Computed values

Compound & Symmetry & System & Theory & Remark & Result & experimental value \\
\hline
Zr6MoWN12 & Cm & +1% uniaxial strain along [010] & r2SCAN & - & volume per atom 12.6 A^3/atom & - \\
BeZnSeTe & Pmm2 & -3% biaxial strain in the (010) plane, other dimensions held & DD-r2SCANH+SOC & - & calculated bandgap energy 2.32 eV & - \\
rhombohedral Y₂SiSe & R-3m & - & MACE-MPA-0 (machine-learned potential) & - & elastic tensor component C44 56.46 GPa; isotropic Poisson ratio (VRH) 0.235; v_L (polycrystal) 4.959 km s⁻¹; speed of sound (shear waves, polycrystal) 2.920 km s⁻¹; θ_D from the mean sound velocity 329.7 K & - \\
rhombohedral Sn₂S₃ & R-3 & - & rev-vdW-DF2 & - & volume per atom 25.0 A^3/atom & Sn2S3 (Pnma): volume 23.34 Å³/atom (diffraction) \\
Cs2AgAuCl6 & I4/mmm & - & PET-OMat-S (machine-learned potential) & - & volume per atom 32.2 A^3/atom & volume 29.98 Å³/atom (diffraction) \\
Fe2Pd3Pt2Ni & Pmm2 & - & r2SCAN & - & magnetization M 1.03 Bohr magnetons per atom & - \\
monoclinic GaBiO₂ & C2/m & - & r2SCAN & - & calculated bandgap energy 0.00 eV & - \\
cubic Nb₆WSi & Pm-3 & constrained to the V₆WSi lattice & PBEsol & - & isotropic Poisson ratio (VRH) 0.355; v_L (polycrystal) 7.464 km s⁻¹; speed of sound (shear waves, polycrystal) 3.535 km s⁻¹; θ_D from the mean sound velocity 500.9 K & - \\
orthorhombic Ti₅CrMn₆ & Immm & -1.5% uniaxial deformation along [010] & PBEsol & - & D(E) averaged from about 0.4 eV below to about 0.4 eV above E_F 0.924 states/eV per atom; energy difference ΔE with respect to the unstrained lattice 3.131 meV per atom; axial stress under uniaxial loading (tensile positive) -5.312 GPa & - \\
CoCrS₂Br₂ & - & 2D form, uniaxial strain of +2% parallel to the shortest primitive vector & HSE06 & - & magnetization M 0.50 Bohr magnetons per atom & - \\
monoclinic Au₂CdGeS₃Se & Cm & - & PET-OMat-S (machine-learned potential) & doubtful: the cell is unstable against strain in DFT & bulk modulus B 23 GPa & - \\
trigonal Re₅S₂Se₄Te₄ & P3m1 & - & BEEF-vdW & - & D(E) averaged from about 0.4 eV below to about 0.4 eV above E_F 0.731 states/eV per atom & - \\
PtMn & P4/mmm & +3% biaxial strain in the (100) plane & AM05 & - & max. atomic spin moment m_s 3.527 μ_B & unstrained PtMn (P4/mmm): ordered moment 4.3 μB (powder, for Mn, 295 K, neutron diffraction) \\
tetragonal RhNi₃Al₄ & P4/mmm & - & LDA & - & D(E) averaged from about 0.2 eV below to about 0.2 eV above E_F 0.501 states/eV per atom & - \\
trigonal Ga₄Al₂PSb₅ & P3m1 & - & PBEsol0 & - & calculated smallest direct gap 1.098 eV & - \\
Ca7Bi3O2 & I4/mmm & +2.4% biaxial strain in the (001) plane & r2SCAN & - & unit cell dimension a 4.844 Å; c-axis lattice parameter 26.07 Å; density 5.099 g cm⁻³; ⟨d_NN⟩ 2.681 Å; shortest bond length from Bi to its first coordination sphere 3.227 Å; maximum distance from Bi to its first-shell neighbors 3.452 Å & - \\
orthorhombic URe₂ & Cmcm & - & PBEsol & - & formation energy from the elements 0.06 eV/atom & - \\
tetragonal Co₂Mo₂Si₃Ge & P4mm & - & HSE06 & - & D(E) averaged from about 0.2 eV below to about 0.2 eV above E_F 0.499 states/eV per atom & - \\
trigonal In₃Al₃P₅Sb & P3m1 & - & MS-B86bl & - & reflectance at 589 nm 31.26 %; refractive index at a wavelength of 589 nm 3.511; imaginary refractive index (589 nm) 0.286; refractive index at a wavelength of 193 nm 1.245; imaginary refractive index (193 nm) 2.577 & - \\
tetragonal Ta₃B₂ & P4/mbm & biaxially strained by -3% in the (110) plane & PBEsol & - & volume per atom 11.9 A^3/atom & - \\
tetragonal Ba₂MgF₆ & I4/mmm & - & PET-MAD-S 1.6 (machine-learned potential) & - & formation energy from the elements -4.11 eV/atom & - \\
tetragonal Ba₂CaCu₂Tl₂O₈ & I4/mmm & +2.4% uniaxial deformation along [100] & PBEsol & - & D(E) averaged from about 0.4 eV below to about 0.4 eV above E_F 0.157 states/eV per atom; energy difference ΔE with respect to the unstrained lattice 2.903 meV per atom; axial stress under uniaxial loading (tensile positive) 2.925 GPa & - \\
MnCoGe & P63/mmc & - & LDA & - & volume per atom 11.3 A^3/atom & - \\
tetragonal ScHfGa & P4/nmm & constrained to the ScHfSn lattice & vdW-DF-C09 & - & D(E) averaged from about 0.2 eV below to about 0.2 eV above E_F 0.926 states/eV per atom & - \\
Mg6Te5Se & C2/m & - & LMBJ & - & calculated bandgap energy 1.18 eV & - \\
monoclinic SiGe₅ & P2₁/m & - & MACE-MPA-0 (machine-learned potential) & - & volume per atom 22.8 A^3/atom & - \\
černýite (Cu₂CdSnS₄) & - & - & HSE06 & - & calculated bandgap energy 1.24 eV & band gap 1.38 eV \\
tetragonal Fe₂NiSn & P4/mmm & - & HSE06 & - & bulk modulus B 131 GPa & - \\
monoclinic KRb₅Ag₂Br₄ & C2/m & - & HSE06 & - & bulk modulus B 10 GPa & - \\
tetragonal Ta₂Ru₂Al & P4/mbm & - & r2SCAN & - & formation energy from the elements -0.24 eV/atom & - \\
Fe9Al2In & P-3m1 & - & PET-OMat-S (machine-learned potential) & - & arithmetic mean of the Voigt and Reuss shear moduli 53.29 GPa; Young's modulus (Voigt–Reuss–Hill average) 141.3 GPa; elastic tensor component C11 250.8 GPa; elastic tensor component C12 92.86 GPa; elastic tensor component C13 63.05 GPa; elastic tensor component C33 279.7 GPa & - \\
MgZn3Te4 & P-43m & - & PBEsol & - & calculated bandgap energy 1.32 eV & MgZn3Te4 (alloy, F-43m): band gap 2.4 eV (UV-vis-NIR transmittance) \\